Simulation summary

Q: What does SevenNet-0 (machine-learned potential) give for Al1 Cd1 Ga3 Mg1 O8 in R3m, No. 160?
A: The bulk modulus B is 162 GPa.

Q: What does DFT (PBEsol) give for neutral Sb on the Te site (next to 3 Ge and 3 Sb) in a sheet of Ge1 Sb2 Te4 (supercell of 28 atoms)?
A: The computed largest spacing between adjacent energy levels near the Fermi level is 0.430 eV and the computed energy gap between occupied and unoccupied states is 0.000 eV.

Q: What does DFT (PBE) give for the (001) Hf1 Pd1 Si1 surface in Pnma, No. 62 (7.6 Å thin film)?
A: The mean nearest-neighbour (NN) spacing is 2.576 Å, the film thickness measured between the outermost atomic centers is 6.142 Å and the shortest interatomic distance is 2.484 Å.

Q: What does HSE06@PBE give for the (110) Hf1 O4 Sn1 surface in I41md, No. 109 (9.6 Å thin film)?
A: The computed Eg (direct) is 4.119 eV.

Q: What does DFT (PBEsol) give for β-Zn2V2O7 in C2/m?
A: The volume is 12 Å^3/atom.
As measured, it has a volume of 12.71 Å³/atom (diffraction).

Task: estimate the DFT (PBEsol) result for Ge incorporated on the Ga sublattice in Ga1 In1 O4 Zn1 in R3m, No. 160 (1 out of 4).
Answer: a 3.335 Å, lattice parameter c 25.75 Å, average of the 5 shortest interatomic distances from the doping site 1.881 Å and ΔV/V (per-atom volumes) 1.193 %

Q: What does PBE+D3(BJ) give for brucite H2MgO2?
A: The static k value is 8.
When it is measured, the static permittivity is 7 (powder).

Task: estimate the DFT (PBE) result for the (110) surface of Sc3Y2N5 in I4/mmm (4.7 Å film).
Answer: mean nearest-neighbour (NN) spacing 2.180 Å, film thickness measured between the outermost atomic centers 2.393 Å and shortest interatomic distance 2.090 Å

Q: What does PET-OMAD-S (machine-learned potential) give for Al3 Ga6 In1 P12 Sb2 in C2, No. 5?
A: The E_f is -0.2 eV per atom.

Task: estimate the DFT (PBEsol) result for Hf3ZnCo2Ga3 in P-6 (remark: doubtful: the cell and its end members may not have kept one structure).
Answer: HfCoGa–HfZnGa mixing energy (P-62m endmembers as reference) -48.72 meV atom⁻¹

Task: estimate the r2SCAN+D3(BJ) result for SiGe5N8 in I-4 (remark: doubtful).
Answer: harmonic average of the effective mass of holes over crystal directions 1.449 m_e

Q: What does SevenNet-l3i5+D3(BJ) (machine-learned potential) give for Al2 N5 Sc2 Y1 in Immm, No. 71?
A: The maximum zone-centre vibrational frequency of the computational cell is 733.3 1/cm.

Task: estimate the DFT (PBEsol) result for Ca1 Cd1 O6 Sn2 in R3, No. 146.
Answer: volume 14 Å^3/atom

Q: What does DFT (PBE) give for Si incorporated on the B sublattice in KBBF (KBe2BO3F2) (1 out of 4)?
A: The total spin moment per cell is 1 Bohr magnetons and the maximum spin magnetic moment on a single atom is 0.250 Bohr magnetons.

Q: What does DFT (PBEsol) give for Al substituting for Zn (next to 3 S and 1 Te) in Zn6S4TeSe in R3 (1 in 12)?
A: The computed largest spacing between adjacent energy levels near the Fermi level is 1.271 eV and the computed energy gap between occupied and unoccupied states is 0.000 eV.

Task: estimate the DFT (PBE) result for the (010) Ge1 O4 Sn1 surface in P21/c, No. 14 (7.5 Å thin film).
Answer: ionization potential 7.5 eV

Task: estimate the DFT (PBE) result for the (11-20) Hg1 S1 Te1 Zn1 surface in P3m1, No. 156 (6.5 Å thin film).
Answer: ionization potential 5.6 eV

Task: estimate the PET-OMat-S (machine-learned potential) result for Co2 Os1 in C2/c, No. 15.
Answer: bulk modulus B 245 GPa

Q: What does rev-vdW-DF2 give for a two-dimensional crystal of Mo2 Nb1 S8 W1 in Cm, No. 8 (2-layer)?
A: The density of states within about 0.2 eV of the Fermi energy is 0.305 states/eV per atom.

Task: estimate the DFT (PBE) result for Ti5Te4 in I4/m.
Answer: density of states within about 0.4 eV of the Fermi energy 0.867 states/eV per atom

Task: estimate the optB86b-vdW result for CoAg in P-6m2.
Answer: net spin moment 0.8 μB/atom

Q: What does PET-OMat-S (machine-learned potential) give for C5 N1 Nb3 Ta3 in C2, No. 5?
A: The bulk modulus B is 262 GPa.

Task: estimate the HSE06 hybrid DFT result for a two-dimensional crystal of Hf3 S8 Ti1 in P2/m, No. 10 (2-layer).
Answer: computed Eg (direct) 1.579 eV

Q: What does PET-MAD-S 1.6+D3(BJ) (machine-learned potential) give for Bi2Sb2Se3Te3 in Cm?
A: The volume is 31 Å^3/atom.

Task: estimate the DFT (PBE) result for YCu in Pm-3m.
Answer: a 3.482 Å, density 5.998 g/cm3, mean nearest-neighbour (NN) spacing 3.015 Å and average bond length from Cu to its 8 closest atoms 3.015 Å
As measured, it has a = 3.476 Å (CsCl type, 298 K).

Q: What does DFT (PBEsol) give for the (11-20) Mg1 O2 Zn1 surface in P3m1, No. 156 (9.8 Å thin film)?
A: The computed band-gap energy is 2.1 eV.
In the lab, Mg0.5Zn0.5O (alloy) shows a band gap of 4.5 eV (film).

Q: What does DFT (PBE) give for the (11-20) surface of Al3PAsSb in P3m1 (6.2 Å film) (remark: doubtful: the gap is so narrow that the bands may be crossed or inverted)?
A: The computed band-gap energy is 0.1 eV.

Q: What does revPBE give for Fe4 Ni1 in C2/m, No. 12?
A: The density of states within about 0.2 eV of the Fermi energy is 0.931 states/eV per atom, the degree of spin polarisation around EF is -30.67 % and the maximum spin magnetic moment on a single atom is 2.459 Bohr magnetons.

Task: estimate the PET-MAD-S 1.6 (machine-learned potential) result for VMo3Te4S4 in Pm (remark: doubtful: it includes the strain energy of another functional's geometry).
Answer: E_f -0.6 eV per atom

Q: What does rev-vdW-DF2 give for a neutral vacancy on the Te sublattice (site 3 of 4) in Mo3 Se4 Te4 W1 in Pm, No. 6 (supercell of 24 atoms)?
A: The average nearest-neighbor outward relaxation at the defect site is -0.090 Å and the greatest distance moved by any host atom is 0.137 Å.

Task: estimate the vdW-DF result for P substituting for C in Si5C in P3m1 (1 in 4).
Answer: density of states within about 0.4 eV of the Fermi energy 0.094 states/eV per atom

Task: estimate the optB88-vdW result for the (11-20) Al2 As1 Ga1 P2 surface in P3m1, No. 156 (3.9 Å thin film) (remark: doubtful: it includes the strain energy of another functional's geometry).
Answer: surface energy 0.8 J/m²